ZnBa2AsSb (space group No. 36) was studied in HSE06 hybrid DFT, where its calculated band gap equals 0.63 eV.
Within HSE06 hybrid DFT, TiSb (space group No. 198) is found to have a V/N of 19.2 Å³ per atom. In the lab, TiSb (P63/mmc) shows a volume of 22.91 Å³/atom (diffraction).
Within SCAN+rVV10, a (110) surface slab of In2Cs2As2S (around 12 Å in thickness, indices relative to the ordered structure's axes, outermost Cs exchanged for K) is found to have an E_vac − E_VBM of 3.92 eV.
Within DFT (PBEsol), a Te-on-Sc substitution in delafossite CuScO2 (space group No. 166) (on 1 of 7 sublattice sites) is found to have a calculated HOMO-LUMO gap of 0.200 eV.
Within HSE06 hybrid DFT, Ca substituting for Sc in ScGeTaO6 (space group P42nm) (1 in 4) is found to have a calculated largest eigenvalue gap in the neighborhood of the Fermi level of 3.949 eV and a calculated HOMO-LUMO gap of 0.000 eV.
Within r2SCAN meta-GGA, a Hg-on-Zn substitution (site 2 of 3) in Zn3Cd3S2Se4 (space group No. 8) (on 1 of 9 sublattice sites) is found to have a cell parameter a of 15.32 Å, a lattice parameter b of 4.121 Å, a cell parameter along the c axis of 9.824 Å, an avg. dopant–NN distance (4 neighbors) of 2.646 Å and a relative change in volume per atom of 1.438 %.
Within r2SCAN+SOC, a Ga-on-Si substitution in Cu2MgSiS2Se2 (space group No. 42) (on 1 of 4 sublattice sites) is found to have a calculated largest eigenvalue gap in the neighborhood of the Fermi level of 1.618 eV and a calculated HOMO-LUMO gap of 0.000 eV.
Within DFT-LDA, Cu2PSe4 (space group I-42m) is found to have a density of electronic states g(E) within roughly 0.2 eV on either side of the Fermi level of 0.826 states/eV per atom.
Within HSE06 hybrid DFT, wurtzite CdS (space group No. 186) is found to have a calculated largest eigenvalue gap in the neighborhood of the Fermi level of 2.213 eV and a calculated HOMO-LUMO gap of 2.213 eV. In the lab, CdS (P63mc) shows a band gap of 2.4 eV (295 K).
Within HSE06 hybrid DFT, the (010) surface of Hf3Rh2CuGaAl2 (space group Amm2) (18.5 Å film) (remark: doubtful) is found to have a density of electronic states g(E) within roughly 0.2 eV on either side of the Fermi level of 0.298 states/eV per atom.
In5N4P (space group No. 160) was studied in DFT (PBEsol), where its V/N equals 17.2 Å³ per atom.
A neutral Hf-on-Sc antisite in HfScN (space group No. 156) (27-site supercell, all Δμ = 0 relative to the elemental phases) was studied in PET-OMAD-S (machine-learned potential), where its defect formation energy equals 0.09 eV.
Within DFT (PBEsol), WNb2CN2(11-20) (space group No. 187) (7.3 Å thin film) is found to have a vacuum work function of 4.30 eV.
Within mBEEF, AlInTe3 (space group No. 160) is found to have a density of electronic states g(E) within roughly 0.4 eV on either side of the Fermi level of 0.308 states/eV per atom.
A neutral Sc-on-Te antisite in Sc10Ge3Te3 (space group No. 189) (32-site supercell, all Δμ = 0 relative to the elemental phases) was studied in r2SCAN+D3(BJ)-ATM, where its defect formation energy equals 3.58 eV.
Within HSE06 hybrid DFT, a neutral Ir vacancy (site 3 of 3) in Ti4Ir3 (space group P-1) (28-atom cell, Ti-rich) (remark: doubtful: it includes the strain energy of another functional's geometry) is found to have a defect formation energy of 0.39 eV.